Computed values

Crystal & Symmetry & Theory & Remark & Result & measured \\
\hline
InAlAsSb & Pmm2 & PBE & - & a 4.345 angstrom; lattice parameter b 4.387 angstrom; c 6.184 angstrom; density 4.768 g/cc; avg. NN distance r_NN 2.613 angstrom; shortest As nearest-neighbour distance 2.545 angstrom & - \\
Co2PtCu & Cm & EAM (force field) & - & volume 11.9 Å3/atom & - \\
cubic BiCa6SbN2 & Fm-3m & PET-OMat-S (machine-learned potential) & - & volume 23.5 Å3/atom & - \\
monoclinic LiPSe2 & Cc & PBE & doubtful & mean clamped-ion dielectric constant 9.089; long-wavelength index of refraction (isotropic average) 3.015 & - \\
hexagonal GaN & P63/mmc & GFN1-xTB (tight binding) & - & volume 11.3 Å3/atom & GaN (P63mc): volume 11.52 Å³/atom (diffraction) \\
trigonal Zn3SSeTe & P3m1 & PBE & - & formation energy from the elements -0.61 eV atom⁻¹ & - \\
cubic perovskite SnPbO3 & - & SevenNet-l3i5 (machine-learned potential) & - & volume 14.0 Å3/atom & SnPbO3 (Fd-3m): volume 15.39 Å³/atom (diffraction) \\
cubic GaP & - & MACE-MPA-0 (machine-learned potential) & - & modulus of rigidity (Hill average) 41.22 GPa; Young's modulus E in the Hill approximation 105.6 GPa; elastic modulus C11 120.6 GPa; elastic modulus C12 60.00 GPa; elastic modulus C44 50.65 GPa; Hill-averaged Poisson ratio 0.281 & shear modulus 55.3 GPa (isotropic average of measured elastic constants), Young's modulus 140 GPa, C11 141.4 GPa (single crystal, 300 K), C12 62 GPa, C44 70.33 GPa (single crystal, 300 K), Poisson's ratio 0.305 (298 K) \\